{"compound": "intermetallic Y4Pt2Ga5", "space_group": "P2/m", "method": "r²SCAN", "Y-4d N(E_F) per eV per Y atom": 0.65, "Pt-5d N(E_F) per eV per Pt atom": 0.16, "Ga-4s N(E_F) per eV per Ga atom": 0.036, "Ga-4p N(E_F) per eV per Ga atom": 0.43}
{"compound": "intermetallic TaCrAl", "space_group": "Amm2", "method": "r²SCAN", "bulk modulus K [GPa]": 172}
{"compound": "Cs2SSe2Ti", "space_group": "P-1", "method": "r2SCAN+rVV10", "electron DOS mass m_de [m0]": 12, "N_c at 300 K [cm^-3]": 1e+21, "energy separation between the two lowest conduction bands [eV]": 0.72, "effective mass (holes) [m0]": 7.4, "hole density-of-states effective mass [m0]": 8.2, "effective density of states in the valence band at 300 K [cm^-3]": 5.9e+20}
{"compound": "LaScNi2P2 (lanthanum scandium nickel phosphide)", "space_group": "P-3m1", "method": "r²SCAN", "zz component of the La electric-field-gradient tensor in its principal axis system [×10²¹ V/m²]": -7.26, "EFG asymmetry parameter η at the La site": 0.00, "magnitude of the La quadrupole coupling constant [MHz]": 36.1, "highest La NQR frequency [MHz]": 7.74, "zz component of the Sc electric-field-gradient tensor in its principal axis system [×10²¹ V/m²]": -0.37, "EFG asymmetry parameter η at the Sc site": 0.00}
{"compound": "intermetallic Ba2Pd3AuSn4", "space_group": "P-4m2", "method": "r²SCAN", "interband ε_2 at 0.5 eV": 72, "interband ε_2 at 0.75 eV": 39, "interband ε_2 at 1 eV": 31, "interband ε_2 at 1.25 eV": 24, "interband ε_2 at 1.5 eV": 20, "interband ε_2 at 2 eV": 11}
{"compound": "ZrCuSiAs-type AsLaOZn", "method": "r²SCAN", "zz component of the La electric-field-gradient tensor in its principal axis system [×10²¹ V/m²]": 9.31, "EFG asymmetry parameter η at the La site": 0.00, "magnitude of the La quadrupole coupling constant [MHz]": 46.4, "highest La NQR frequency [MHz]": 9.94, "zz component of the Zn electric-field-gradient tensor in its principal axis system [×10²¹ V/m²]": -0.75, "EFG asymmetry parameter η at the Zn site": 0.00}
{"compound": "EuCo2Si2 (europium cobalt silicide)", "space_group": "I4/mmm", "method": "HSE06", "theoretical band gap [eV]": 0.0, "experiment": "band gap = 0 eV (a metal, no gap)"}
{"compound": "CHfLiO7P", "space_group": "Pmn21", "method": "HSE06", "theoretical minimum direct band gap [eV]": 7.04, "theoretical electronic band gap E_g with SOC included [eV]": 7.00, "theoretical E_g^dir (with SOC) [eV]": 7.00}
{"compound": "Tb2MgGe2 (terbium magnesium germanide)", "space_group": "P4/mbm", "method": "r²SCAN", "mean Bader charge on terbium atoms [e]": 1.37, "mean Bader charge on magnesium atoms [e]": 0.99, "mean Bader charge on germanium atoms [e]": -1.87}
{"compound": "Hf4AlGeN2", "space_group": "P-6m2", "method": "r²SCAN", "bare intraband plasma frequency ħω_p [eV]": 4.63, "minimum Drude plasma frequency over polarization directions [eV]": 3.16, "energy of the lowest-lying plasmon [eV]": 15.79, "solar absorptance of an opaque sample [%]": 41, "T_lum (film thickness 10 nm) [%]": 26, "hyperbolic window width [eV]": 0.00}
{"compound": "MgSc2Nb3N6 (magnesium scandium niobium nitride)", "space_group": "C2/m", "method": "r²SCAN", "mean Bader charge on magnesium atoms [e]": 1.72, "mean Bader charge on scandium atoms [e]": 1.82, "mean Bader charge on niobium atoms [e]": 1.93, "mean Bader charge on nitrogen atoms [e]": -1.86}
{"compound": "AgBi2CuO2Se2", "space_group": "P-4m2", "method": "r²SCAN", "mean atomic volume [Å³/atom]": 18}
{"compound": "AlBiC2Sc4", "space_group": "P-6m2", "method": "r²SCAN", "first-neighbor distance r(Sc–C) [Å]": 2.26, "first-neighbor distance r(Sc–Al) [Å]": 3.11, "first-neighbor distance r(Sc–Bi) [Å]": 3.20}
{"compound": "HfBr4 (hafnium bromide)", "space_group": "P2/c", "method": "r2SCAN+rVV10", "formation energy from the elements [eV atom⁻¹]": -1.6, "experiment": "HfBr4 (cubic, Pa-3): formation enthalpy = -766.1 kJ/mol, or -1.588 eV/atom (298 K)"}
{"compound": "LaFe6Si6 (lanthanum iron silicide)", "space_group": "P6/mmm", "method": "r²SCAN", "zz component of the La electric-field-gradient tensor in its principal axis system [×10²¹ V/m²]": -3.94, "EFG asymmetry parameter η at the La site": 0.00, "magnitude of the La quadrupole coupling constant [MHz]": 19.6, "highest La NQR frequency [MHz]": 4.21, "zz component of the Fe electric-field-gradient tensor in its principal axis system [×10²¹ V/m²]": -2.78, "EFG asymmetry parameter η at the Fe site": 0.98}
{"compound": "Sc6CSb2", "space_group": "Fm-3m", "method": "r²SCAN", "bulk modulus K [GPa]": 83}
{"compound": "BaSrCa2Sb2O", "space_group": "I4mm", "method": "r2SCAN + SOC", "spin splitting of the valence band [meV]": 0.00, "conduction-band spin splitting Δ_c [meV]": 0.00}
{"compound": "Au2NbVS4", "space_group": "P-6m2", "method": "r²SCAN", "net spin moment [Bohr magnetons per atom]": 0.0}
{"compound": "La3Pd3Te4 (lanthanum palladium telluride)", "space_group": "I-43d", "method": "r2SCAN+rVV10", "wavelength of the reflectance dip [nm]": 490, "reflectance at the dip [%]": 36}
{"compound": "Mg4ZrN4 (magnesium zirconium nitride)", "space_group": "P-1", "method": "r²SCAN", "mean Bader charge on magnesium atoms [e]": 1.69, "mean Bader charge on zirconium atoms [e]": 2.17, "mean Bader charge on nitrogen atoms [e]": -2.23}
{"compound": "CaGe2MnO7", "space_group": "C2", "method": "r2SCAN+U", "bulk/shear modulus ratio": 2.08, "compressional wave velocity [km s⁻¹]": 6.85, "transverse wave speed c_T [km s⁻¹]": 3.71, "v_m [km s⁻¹]": 4.14, "T_D [K]": 541, "minimal lattice thermal conductivity (k_min) [W m-1 K-1]": 1.5}
{"compound": "Mg2PdSi (magnesium palladium silicide)", "space_group": "R3m", "method": "r²SCAN", "reflectance at 450 nm [%]": 49, "reflectance at 550 nm [%]": 41, "reflectance at 633 nm [%]": 46, "reflectance at 650 nm [%]": 48}
{"compound": "Ba3W2O9 (barium tungsten oxide)", "space_group": "R-3c", "method": "r²SCAN", "splitting of the top two valence bands [eV]": 0.07}
{"compound": "intermetallic CuAgZn6", "space_group": "P-6m2", "method": "r²SCAN", "Drude plasma frequency [eV]": 8.40, "root-mean-square Fermi velocity [×10⁵ m/s]": 13.3, "ρ·λ [×10⁻¹⁶ Ω m²]": 9.73, "minimum unscreened plasma frequency [eV]": 8.38, "ħω_p (max) [eV]": 8.45, "ρ_0λ along the best axis [×10⁻¹⁶ Ω m²]": 9.29}
{"compound": "intermetallic SrPt2Ga", "space_group": "R-3m", "method": "r²SCAN", "lightness (L*)": 80, "CIELAB red-green coordinate a*": 1, "CIE 1976 b* coordinate": 7, "CIELAB chroma C*": 7}
{"compound": "Co2F6Hg2S pyrochlore", "method": "r2SCAN+U", "theoretical minimum direct band gap [eV]": 1.19, "theoretical electronic band gap E_g with SOC included [eV]": 1.18}
{"compound": "C6H14N4O4S", "space_group": "C2/c", "method": "r2SCAN+rVV10", "electron DOS mass m_de [m0]": 5.2, "N_c at 300 K [cm^-3]": 3e+20, "energy separation between the two lowest conduction bands [eV]": 0.29, "effective mass (holes) [m0]": 39, "hole density-of-states effective mass [m0]": 21, "effective density of states in the valence band at 300 K [cm^-3]": 2.5e+21}
{"compound": "Na2PO3F", "space_group": "P212121", "method": "r²SCAN", "hole eff. mass (a direction) [m0]": 16, "hole effective mass along c [m0]": 30}
{"compound": "Rb2AmO4 (rubidium americium oxide)", "space_group": "I4/mmm", "method": "r2SCAN shifted to the HSE06 gap", "theoretical excess of the optical onset over the energy gap [eV]": 0.34, "direct absorption onset at α = 10 μm⁻¹ [eV]": 2.35, "coefficient of direct absorption for 589 nm light [per μm]": 2.8, "ideal solar conversion efficiency of a 0.5 micron thick PV cell without phonon-assisted absorption [%]": 17.7}
{"compound": "BrDyH2O2", "space_group": "P21/m", "method": "r2SCAN+rVV10 shifted to the HSE06 gap", "remark": "4f levels left out", "direct absorption onset at α = 1 μm⁻¹ [eV]": 5.91, "theoretical excess of the optical onset over the energy gap [eV]": 0.71, "direct absorption onset at α = 10 μm⁻¹ [eV]": 6.27, "coefficient of direct absorption for 589 nm light [per μm]": 0.00, "ideal solar conversion efficiency of a 0.5 micron thick PV cell without phonon-assisted absorption [%]": 0.0}
{"compound": "NaLiYb2F8", "space_group": "Cmcm", "method": "r²SCAN", "number of 5d electrons per ytterbium atom in filled states": 0.9, "occupied Yb 5d band center relative to the valence band maximum [eV]": -3.76, "number of 4f electrons per ytterbium atom in filled states": 13, "occupied Yb 4f band center relative to the valence band maximum [eV]": -1.07, "number of 2p electrons per fluorine atom in filled states": 5.6, "occupied F 2p band center relative to the valence band maximum [eV]": -2.91}
{"compound": "Sr2Rh3IrSn4", "space_group": "P-4m2", "method": "r²SCAN", "interband ε_2 at 0.5 eV": 93, "interband ε_2 at 0.75 eV": 45, "interband ε_2 at 1 eV": 40, "interband ε_2 at 1.25 eV": 28, "interband ε_2 at 1.5 eV": 20, "interband ε_2 at 2 eV": 12}